DFT results

Formula, Space group, System, measured, Functional, Remark, Result
NbN, P63mc, -, NbN (Fm-3m): volume 10.57 Å³/atom (diffraction), MS2, -, volume per atom 13.0 Å^3/atom
ordered ZnSe0.5Te0.5, "P3m1, trigonal", -, -, PET-OMat-S (machine-learned potential), -, single-crystal elastic constant C44 18.91 GPa
HCl, I4mm, -, HCl (Cmc21): volume 19.77 Å³/atom (diffraction), DFT-LDA, -, volume per atom 15.9 Å^3/atom
alpha-quartz SiO2, "P3221, trigonal", -, "SiO2 (P42/mnm): optical gap 8.75 eV (single crystal, 290 K, optical absorption threshold)", GLLB-SC, -, theoretical smallest direct gap 10.04 eV
FeGa2P3O12, C2, -, -, PBE+U, -, ΔHf -2.50 eV/atom
Mg2HgS2Se, "Cm, monoclinic", -, -, DFT (PBE), -, volume per atom 25.5 Å^3/atom
Na2H2OS, "Pm, monoclinic", -, -, DFT (PBEsol), -, cell length a 3.595 Å; unit-cell edge length b 3.919 Å; unit-cell edge length c 6.025 Å; calculated density 1.904 g/cc; mean NN distance 1.550 Å; conventional-cell β 99.22 °
Ga3Al3P5As, "Pmm2, orthorhombic", under uniaxial strain of +1% in the [100] direction, -, DFT (PBE), -, harmonic mean of the directional hole effective masses 0.264 m0; strain energy 0.836 meV per atom; axial stress under uniaxial loading (tensile positive) 1.232 GPa
InGa2AlO6 (indium gallium aluminum oxide), "R3, rhombohedral", under +2.25% shear between [0001] and [11-20], -, r2SCAN meta-GGA, doubtful, harmonic mean of the directional hole effective masses 2.235 m0
ZrNbGe4 (zirconium niobium germanide), "F222, orthorhombic", -, -, DFT (PBEsol), -, mean density of states in a window of roughly ±0.2 eV centred on EF 0.314 states/eV per atom
Fe-Co compound Fe3Co, "P4/mmm, tetragonal", -, Fe3Co (phase not stated): saturation moment per atom 2.5 μB (approximate peak value of Fe-Co alloys near this composition), vdW-DF-C09, -, magnetic moment per atom 2.25 μB per atom
AgAlS2, P3m1, +1% uniaxial strain along [1-100], -, DFT (PBEsol), -, strain energy 0.581 meV per atom; axial stress under uniaxial loading (tensile positive) 1.026 GPa